Calculated properties

crystal	space group	system	theory	remark	result	experiment
Ni₂B	I4/mcm, No. 140	+1% biaxial strain in the (110) plane	DFT (LDA)	-	density of electronic states g(E) within roughly 0.2 eV on either side of the Fermi level 0.622 states/eV per atom	-
Y2TaNbO8	C2	-	PW91	-	formation enthalpy -3.43 eV/atom	-
wurtzite SiC	-	started as wurtzite	HSE06@PBE	-	computed E_g (direct) 5.063 eV	SiC (cubic, F-43m): smallest direct gap 6.0 eV (300 K)
PbZrO₃	Cmcm, No. 63	-	MACE-MPA-0 (machine-learned potential)	-	average volume per atom 14.6 Å^3/atom	PbZrO3 (Pbam): volume 14.27 Å³/atom (100 K, diffraction)
CuNi₂O₄	Fd3̄m, No. 227	-	RPBE	doubtful	density of electronic states g(E) within roughly 0.4 eV on either side of the Fermi level 0.519 states/eV per atom; electron spin polarization in an energy window around E_F 66.18 %	-
ordered Ge₀.₁₂₅Si₀.₈₇₅	I4̄2m, No. 121	-0.5% biaxial strain in the (001) plane	GFN1-xTB (tight binding)	-	average volume per atom 22.2 Å^3/atom	-
MgGeO2	P4mm	-	rev-vdW-DF2	-	electron band mass 0.72 m_0	-
CaZrTa2O8	C2	-1.5% biaxial strain in the (100) plane, other dimensions held	DFT-PBEsol	-	directionally averaged hole effective mass (harmonic mean) 2.027 m_0; ΔE vs. the undeformed cell 7.568 meV atom⁻¹; mean biaxial stress (tension positive) -6.700 GPa	-
tetrataenite (NiFe)	-	+3% biaxial strain in the (110) plane, other dimensions held	DFT-PBE	-	density of electronic states g(E) within roughly 0.2 eV on either side of the Fermi level 0.639 states/eV per atom; average Fermi velocity 4.602 10⁵ m/s; electron spin polarization in an energy window around E_F -42.41 %; maximum spin magnetic moment on a single atom 2.682 μ_B	unstrained NiFe (alloy, Fm-3m): ordered moment 2.6 μB (for Fe, neutron diffuse scattering)
rock-salt RbCl	-	-	DFT-PBE	-	average volume per atom 37.6 Å^3/atom	volume 35.60 Å³/atom (diffraction)
orthorhombic CaCl₂	Pnnm, No. 58	+2% biaxial strain in the (100) plane	DFT-HSE06	-	computed E_gap 7.03 eV	unstrained CaCl2 (Pnnm): band gap 10.5 eV (single crystal, XPS and quantum yield)
Cu₃TeS₃Cl	R3m, No. 160	+1% biaxial strain in the (11-20) plane, other dimensions held	DFT (LDA)	-	electron band mass 0.33 m_0	-